Computed values

| Crystal | Space group | Case | Theory | Remark | Result | expt. |
|---|---|---|---|---|---|---|
| Ba3Ti4O9 | R-3m | cesium replacing barium (12-fold site), 1 in 6 | LDA | - | electronic density of states near the Fermi level (within about 0.4 eV) 0.529 states/eV per atom | - |
| NpI3 | P63/m | (0001) surface, 6.8 Å film | optPBE-vdW | not the ground state | magnetic moment per atom 1.00 μB/atom | - |
| Cu2SiS3 | Cmc21 | (110) surface plane, 5.4 Å film | PBEsol | - | calculated min. direct gap 1.147 eV | bulk Cu2SiS3 (Cc): band gap 2.56 eV (powder) |
| Zn2SnSiAs4 | I-42m | (100) surface plane, 14.2 Å film | HISS | - | EA 4.75 eV | - |
| ScNiZnAl | Imm2 | - | PBEsol+DMFT | - | largest screened d-shell local moment in the paramagnetic phase 0.069 Bohr magnetons; highest instantaneous on-site magnetic moment of the d electrons 0.978 Bohr magnetons; mass enhancement m*/m 1.148 | - |
| CoNi3Al4 | P4/mmm | gold replacing cobalt, 1 in 8 | PBEsol | - | energy of substitution 1.05 eV | - |
| LiZn2GaO4 | I-42m | - | PBE0 | - | calculated width of the largest electronic gap close to E_F 4.306 eV; calculated highest occupied to lowest unoccupied eigenvalue gap 4.306 eV | - |
| Zn3Mo2O9 | P21/m | - | PBEsol | - | lattice parameter a 7.777 angstrom; cell length b 7.091 angstrom; c-axis lattice parameter 8.393 angstrom; lattice parameter β (conventional cell) 117.3 ° | a = 7.757, b = 7.132, c = 8.37 Å (diffraction, on the paper's own axes) |
| Y2CuO4 | Cmce | (110) surface plane, 7.4 Å film | HSE06 | doubtful: it includes the strain energy of another functional's geometry | γ_surf 1.57 J/m² | - |
| LaPt2Ge | Pnma | - | r2SCAN | - | lattice parameter a 7.682 angstrom; cell length b 6.948 angstrom; c-axis lattice parameter 5.987 angstrom; volumetric mass density 12.51 g/cm3; average distance from each atom to its closest neighbor 2.671 angstrom; minimum atomic pair distance r_min 2.539 angstrom | - |
| ScRhCu2 | I4/mmm | (100) surface, 7.3 Å film | r2SCAN | - | E_vac − E_F 3.70 eV | - |
| LaCrS3 | Pnma | (001) surface plane, 6.5 Å film | PBEsol+SOC | doubtful: it includes the strain energy of another functional's geometry | γ_surf 0.87 J/m² | - |
| hafnium disulphide | Fd-3m | - | PET-MAD-S 1.6 (machine-learned potential) | - | average volume per atom 23.1 A^3/atom | - |
| SrCuO2 | Cmcm | (100) surface, 3.6 Å film | HISS | - | electronic density of states near the Fermi level (within about 0.2 eV) 0.235 states/eV per atom | - |
| Ni6SiSb | P4/mmm | - | MS0 | - | electronic density of states near the Fermi level (within about 0.4 eV) 0.687 states/eV per atom | - |
| HfTi3CrC5 | R3m | neutral Hf-on-Cr antisite, 40-atom cell | r2SCAN | - | average nearest-neighbor outward relaxation at the defect site 0.102 angstrom; largest host-atom relaxation distance 0.143 angstrom | - |
| VW4Si3 | I4/mcm | - | HSE06 | doubtful: it includes the strain energy of another functional's geometry | enthalpy of formation -0.31 eV per atom | - |
| LiBa2PtO6 | Fm-3m | - | optB88-vdW | - | electronic density of states near the Fermi level (within about 0.4 eV) 0.724 states/eV per atom | - |
| BaMnP2S8 | P-3 | silicon replacing phosphorus, 1 in 6 | PBEsol | doubtful: the moment doesn't fit the electron count, so bands are partly filled on this k-mesh | net μ_spin per cell 8.39 Bohr magnetons; maximum local spin moment 2.486 Bohr magnetons | - |
| Ge8Ru2AsP7 | P1 | close pair | HSE06 | doubtful: the reference from which the result counts may be unsound | E(pair) − E(isolated defects) -0.006 eV | - |
| Fe2Pt5Pd5 | C2/m | neutral iron antisite on the platinum site (next to 2 Fe, 7 Pd and 3 Pt), 36-atom cell, from the pure elements | PBEsol | - | formation energy 0.06 eV | - |
| Si2CN4 | Pc | vanadium replacing silicon, 1 in 8 | HSE06 | - | lattice parameter a 7.346 angstrom; cell length b 5.510 angstrom; c-axis lattice parameter 4.897 angstrom; mean dopant–neighbour distance over the 4 closest atoms 1.846 angstrom; lattice volume change on a per-atom basis 1.388 % | - |
| K3InP2 | C2/c | sulfur replacing phosphorus, 1 in 8 | vdW-DF-C09 | doubtful: it includes the strain energy of another functional's geometry | energy of substitution -1.16 eV | - |
| CaIr2O6 | P-31m | - | HSE06 | - | calculated bandgap 0.00 eV | - |
| Sn2S3Te | P1 | neutral tellurium-site vacancy (site 2 of 2), 24-atom cell | r2SCAN+D3(BJ) | - | electronic density of states near the Fermi level (within about 0.4 eV) 0.140 states/eV per atom | - |
| La2PtGa | P21/m | (100) surface plane, 11.4 Å film | r2SCAN+SOC | - | electronic density of states near the Fermi level (within about 0.2 eV) 0.856 states/eV per atom | - |
| Ba2Ag | P31m | - | LDA | - | electronic density of states near the Fermi level (within about 0.4 eV) 1.072 states/eV per atom | - |
| Zr2GaN | R3m | (11-20) surface plane, 8.1 Å film | LDA | doubtful: it includes the strain energy of another functional's geometry | γ_surf 2.07 J/m² | - |
| 1T-SiTe2 | P-3m1 | - | r2SCAN+rVV10+SOC | doubtful | electronic density of states near the Fermi level (within about 0.4 eV) 0.353 states/eV per atom | - |
| RbKN4 | C2/m | - | PBEsol | - | enthalpy of formation -0.19 eV per atom | - |
| MoVS3Se | Pmm2 | - | HSE06+D3(BJ) | - | electronic density of states near the Fermi level (within about 0.4 eV) 0.340 states/eV per atom | - |
| silicon monosulfide | Cmc21 | - | r2SCAN+D3(BJ)-ATM | - | calculated bandgap 0.22 eV | - |